Simulation summary

K2GeF6 in P-3m1
functional: r²SCAN
volume per atom: 14.0 Å³ per atom
observed: volume = 14.13 Å³/atom (diffraction)

Ge2SiAs3 in C2/m
functional: r2SCAN+rVV10
volume per atom: 23.4 Å³ per atom

BaBiBS4 in P-1
functional: r²SCAN
volume per atom: 25.5 Å³ per atom
observed: BaBiBS4 (C2/m): volume = 24.76 Å³/atom (293 K, diffraction)

BiIrO4 in C2/c, no. 15
functional: r²SCAN
volume per atom: 12.3 Å³ per atom

CuPt-ordered In0.5Ga0.5As
functional: HSEsol
volume per atom: 24.9 Å³ per atom

Y5Bi4Se in I4/m, no. 87
functional: r2SCAN+rVV10
volume per atom: 29.7 Å³ per atom

NaCaBe2(BO3)2F in Cc, no. 9
functional: r2SCANh
volume per atom: 10.0 Å³ per atom
observed: volume = 10.10 Å³/atom (293 K, diffraction)

K2Cu(CO3)2 in Fdd2, no. 43
functional: r2SCAN+U
volume per atom: 14.0 Å³ per atom
observed: volume = 14.11 Å³/atom (diffraction)

inverse spinel NiFe2O4 in Imma
functional: r²SCAN
volume per atom: 10.2 Å³ per atom

NaZnAl in Imma, no. 74
functional: r²SCAN
volume per atom: 19.1 Å³ per atom

Fe7Co in R-3m, no. 166
functional: r²SCAN
volume per atom: 11.6 Å³ per atom

rhombohedral lead metaniobate in R3m, no. 160
functional: r2SCAN+rVV10
volume per atom: 13.4 Å³ per atom
observed: volume = 13.62 Å³/atom (diffraction)

antiperovskite Ti3AlC
functional: r²SCAN
volume per atom: 14.5 Å³ per atom

ternary skutterudite Rh2Ge3Se3 in R-3, no. 148
functional: r²SCAN
volume per atom: 19.8 Å³ per atom

HgIn4Te2Se in P2/m, no. 10
functional: HSEsol
volume per atom: 27.0 Å³ per atom

TiCrIr2B2 in P-62m, no. 189
functional: r²SCAN
volume per atom: 11.3 Å³ per atom